{"compound": "BAl3P2As2", "space_group": "No. 25", "method": "r²SCAN", "mh* (harmonic average over directions) [m_e]": 0.316}
{"compound": "ordered Ga1.5Al0.5NP", "space_group": "No. 156", "system": "lattice fixed to that of Ga3AlN2As2", "method": "r²SCAN", "remark": "without LO-TO splitting", "maximum zone-center phonon frequency (no LO-TO splitting) [cm-1]": 581}
{"compound": "ordered Hg0.25Cd0.75S0.75Se0.25", "space_group": "No. 160", "method": "r²SCAN+D3(BJ)", "average volume per atom [Å³ per atom]": 26.0}
{"compound": "ordered Hf0.75Ti0.25Se1.25Te0.75", "space_group": "No. 156", "system": "8 GPa", "method": "HSE06", "calculated Eg [eV]": 0.00}
{"compound": "lithium gadolinium platinum germanide LiGdPtGe2", "space_group": "No. 119", "method": "PBEsol", "incompressibility [GPa]": 105}
{"compound": "Sb3AsNb4O16", "space_group": "No. 1", "method": "MACE-MPA-0 (machine-learned potential)", "GH [GPa]": 29.69, "aggregate Young's modulus Y (VRH) [GPa]": 73.79, "Poisson's ratio (Voigt–Reuss–Hill average)": 0.243, "longitudinal sound velocity vl (polycrystalline) [km s⁻¹]": 4.140, "polycrystalline shear wave velocity [km s⁻¹]": 2.413, "θD^el [K]": 326.9}
{"compound": "FeRh3Al2", "space_group": "P4/mmm", "system": "-3% uniaxial strain along [100]", "method": "PBEsol+DMFT", "maximum PM-phase persistent d-shell moment [Bohr magnetons]": 2.932, "largest instantaneous d-shell magnetic moment [Bohr magnetons]": 3.066}
{"compound": "Hf2PtS5Se", "space_group": "No. 156", "method": "HSE06+D3(BJ)", "lowest Γ-point phonon frequency excluding acoustic modes (imaginary reported as negative) [cm-1]": 27.08}
{"compound": "NbZr3CN3", "space_group": "No. 25", "method": "PBEsol", "remark": "without LO-TO splitting", "maximum zone-center phonon frequency (no LO-TO splitting) [cm-1]": 630}
{"compound": "ZrPt2S5Se", "space_group": "No. 156", "system": "lattice fixed to that of TiPt2S5Se", "method": "r²SCAN+D3(BJ)", "remark": "without LO-TO splitting", "maximum zone-center phonon frequency (no LO-TO splitting) [cm-1]": 361}
{"compound": "Ba-Cu compound Ba2Cu", "space_group": "No. 164", "method": "PBEsol", "ΔHf [eV/atom]": 0.08}
{"compound": "Zr-Hf-Mo compound ZrHf2Mo", "space_group": "No. 123", "method": "PBEsol+DMFT", "maximum PM-phase persistent d-shell moment [Bohr magnetons]": 0.212, "largest instantaneous d-shell magnetic moment [Bohr magnetons]": 1.740, "quasiparticle mass enhancement": 1.055}
{"compound": "Rb2SrIn", "space_group": "P4/mmm", "method": "PET-OMat-S (machine-learned potential)", "ΔHf [eV/atom]": 0.14}
{"compound": "Al4PAs3", "space_group": "P-4m2", "method": "r²SCAN+D4", "electron effective mass m* [m_e]": 0.31}
{"compound": "rutile hafnium oxide", "experimental value": "HfO2 (P21/c): volume = 11.53 Å³/atom (diffraction)", "method": "PBEsol0", "average volume per atom [Å³ per atom]": 12.3}
{"compound": "Hf2Au3Ag", "space_group": "P4mm", "method": "PET-OMat-S (machine-learned potential)", "GH [GPa]": 37.94, "aggregate Young's modulus Y (VRH) [GPa]": 104.7, "second-order elastic constant C11 [GPa]": 162.8, "second-order elastic constant C12 [GPa]": 150.8, "second-order elastic constant C13 [GPa]": 107.0, "second-order elastic constant C33 [GPa]": 249.9}
{"compound": "CdAs2", "space_group": "Pna21", "method": "PET-OMAD-S (machine-learned potential)", "remark": "without LO-TO splitting", "maximum zone-center phonon frequency (no LO-TO splitting) [cm-1]": 255}
{"compound": "magnesium zirconium nitride MgZrN2", "space_group": "No. 166", "system": "-2% isotropic strain within the (0001) plane", "method": "r²SCAN", "average volume per atom [Å³ per atom]": 11.1}
{"compound": "2H-tin disulfide", "system": "uniaxially strained by +1.6% along [11-20]", "experimental value": "unstrained SnS2 (CdI2 type, P-3m1): band gap = 2.22 eV (single crystal, 300 K, indirect, allowed transitions, optical absorption)", "method": "HSE06+D3(BJ)", "calculated Eg [eV]": 2.05}
{"compound": "Pb4C3Ge", "space_group": "No. 121", "method": "PET-MAD-S 1.6 (machine-learned potential)", "lowest Γ-point phonon frequency excluding acoustic modes (imaginary reported as negative) [cm-1]": 54.63}
{"compound": "Zr-Ni-Cu-Al compound ZrNiCuAl", "space_group": "No. 164", "method": "PET-OMat-S (machine-learned potential)", "incompressibility [GPa]": 133}
{"compound": "ordered Ga0.4Sc0.4Al0.2N", "space_group": "No. 160", "system": "3 GPa", "method": "r²SCAN", "average volume per atom [Å³ per atom]": 9.8}
{"compound": "Ti-Mo compound TiMo5", "space_group": "No. 10", "method": "EAM (force field)", "average volume per atom [Å³ per atom]": 15.9}
{"compound": "hafnium pyrovanadate (HfV2O7)", "space_group": "No. 205", "method": "r²SCAN", "calculated direct band gap [eV]": 3.076}